Calculated properties

Within r2SCAN+rVV10, WMoS2Te2 (P-6m2) (remark: doubtful: so small a gap may close between the k-points) is found to have a theoretical energy gap of 0.1 eV.
hexagonal close-packed technetium was studied in CHGNet 0.3.0 (machine-learned potential), where its cell volume per atom equals 15 A^3/atom. In the lab, it shows a volume of 14.30 Å³/atom (diffraction).
NaLiTa2O6 (Cmmm) was studied in SevenNet-0 (machine-learned potential), where its cell volume per atom equals 12 A^3/atom.
La₂GeSiO₇ (Cm, No. 8) was studied in mBJ (remark: doubtful), where its harmonic mean of the directional hole effective masses equals 2.268 m_0.
GaAlAs2 (Cm) (P3m1 order) was studied in DFT-PBE, where its theoretical density equals 4.304 g/cc and its mean nearest-neighbour distance equals 2.487 angstrom.
Within DFT-PBEsol, LaScO₃ (lanthanum scandium oxide) (P3m1, No. 156) is found to have an average electron effective mass of 1.00 m_0.
Within DFT-PBE, Pb₄HgPt (I422, No. 97) is found to have a cell volume per atom of 27 A^3/atom.
Within MACE-MPA-0 (machine-learned potential), Cd8Se3Te5 (Pm) (Pm order with 33% unlike pairs) is found to have a cell volume per atom of 34 A^3/atom.